Calculated properties

According to DFT-r2SCAN, the Pt-Au-In compound PtAu₂In₆ (space group Immm, orthorhombic) has a real part of the relative permittivity at 633 nm of -4.4 and an Im(ε) at 633 nm of 13.
According to DFT-r2SCAN, the potassium lutetium chromium oxide KLuCr₂O₈ (space group P3̄m1, trigonal) has a me* (DOS) of 4.3 m_e, a Nc at 300 K of 2.3e+20 cm^-3, an energy separation to the next conduction band of 0.00 eV, an effective mass of holes of 4.8 m_e, a m*_DOS,h of 6.7 m_e and a valence-band effective DOS at 300 K of 4.4e+20 cm^-3.
At the r2SCAN+U level, the cesium vanadium fluoride CsVF₅ (space group C2/c, monoclinic) shows a saturation magnetisation μ_0M_s of 0.089 T.
According to r2SCAN+U, the potassium iron titanium oxide KFeTi₂O₆ (space group C2/c, monoclinic) has an energy separation to the next valence band of the same spin of 0.00 eV.
According to DFT-r2SCAN, LiLu(CN₂)₂ (space group Pbcn, orthorhombic) has a number of electrons in occupied 5d states per Lu atom of 1.3, a centroid of the occupied Lu 5d PDOS (E_VBM = 0) of -4.28 eV, a number of electrons in occupied 4f states per Lu atom of 14, a centroid of the occupied Lu 4f PDOS (E_VBM = 0) of -2.95 eV, a number of electrons in occupied 2p states per C atom of 1.9 and a centroid of the occupied C 2p PDOS (E_VBM = 0) of -4.94 eV.
At the DFT-HSE06 level, the silver ruthenium vanadium oxide AgRuVO₆ (space group C2/c, monoclinic) shows a calculated minimum direct band gap of 1.24 eV.
According to DFT-r2SCAN, the niobium technetium phosphide NbTcP (space group Pnma, orthorhombic) has a ⟨V_Bader⟩(Nb) of 13.4 Å3, a ⟨V_Bader⟩(Tc) of 15.0 Å3 and a ⟨V_Bader⟩(P) of 15.0 Å3.
At the DFT-r2SCAN level, the hafnium cobalt silicide HfCoSi (space group Pnma, orthorhombic) shows a number of electrons in occupied 5d states per Hf atom of 3.2, a Hf 5d-band center vs. EF (occupied states) of -2.77 eV, a number of electrons in occupied 3d states per Co atom of 7.9, a Co 3d-band center vs. EF (occupied states) of -2.11 eV, a number of electrons in occupied 3p states per Si atom of 3.1 and a Si 3p-band center vs. EF (occupied states) of -3.67 eV.
At the DFT-r2SCAN level, the Ca-Pd-Au compound Ca₄Pd₂Au₃ (space group P3̄m1, trigonal) shows a CIE L* of 83, a color coordinate a* of 0.00, a b* of 14 and a C* of 14.
At the DFT-r2SCAN level, marcasite FeTe2 (space group Pnnm) shows a number of electrons in occupied 3d states per Fe atom of 7.1, a centroid of the occupied Fe 3d PDOS (E_VBM = 0) of -1.52 eV, a number of electrons in occupied 5s states per Te atom of 1.8, a centroid of the occupied Te 5s PDOS (E_VBM = 0) of -12.05 eV, a number of electrons in occupied 5p states per Te atom of 4.1 and a centroid of the occupied Te 5p PDOS (E_VBM = 0) of -3.93 eV.
According to r2SCAN+U, the lithium bismuth manganese oxide Li₄BiMnO₆ (space group C2, monoclinic) has a number of electrons in occupied 6s states per Bi atom of 1.0, a centroid of the occupied Bi 6s PDOS (E_VBM = 0) of -10.01 eV, a number of electrons in occupied 6p states per Bi atom of 1.1, a centroid of the occupied Bi 6p PDOS (E_VBM = 0) of -5.49 eV, a number of electrons in occupied 3d states per Mn atom of 4.9 and a centroid of the occupied Mn 3d PDOS (E_VBM = 0) of -4.02 eV.
At the DFT-r2SCAN level, the Zr-Rh-Au compound Zr₂RhAu (space group P4/mmm, tetragonal) shows an electric field gradient Vzz at Zr of -0.76 ×10²¹ V/m², a (Vxx − Vyy)/Vzz at the Zr site of 0.00, a size of the Zr NMR quadrupolar coupling CQ of 3.22 MHz, a Zr NQR frequency ν_NQR (highest line) of 0.967 MHz, an electric field gradient Vzz at Rh of 1.64 ×10²¹ V/m² and a (Vxx − Vyy)/Vzz at the Rh site of 0.00.
At the DFT-r2SCAN level, the Sc-Pt-Au compound Sc₂PtAu₆ (space group C2/m, monoclinic) shows an average interband ε₂ between 800 and 2500 nm of 30.
At the r2SCAN+rVV10 level, C₁₂H₈BrCuN₂ (space group P1̄, triclinic) shows a mean atomic volume of 11.4 Å³ per atom. Experimentally, C12H8BrCuN2 (P-1) has a volume of 12.07 Å³/atom (173 K, diffraction).
According to DFT-HSE06, GaMoSbO₆ (space group P4₂nm, tetragonal) has a calculated minimum direct band gap of 2.00 eV.
According to DFT-r2SCAN, the lanthanum titanium tantalum oxide LaTiTa₃O₁₁ (space group C2, monoclinic) has a mean net atomic charge of La from Bader analysis of 2.25 e, a mean net atomic charge of Ti from Bader analysis of 2.38 e, a mean net atomic charge of Ta from Bader analysis of 3.05 e and a mean net atomic charge of O from Bader analysis of -1.25 e.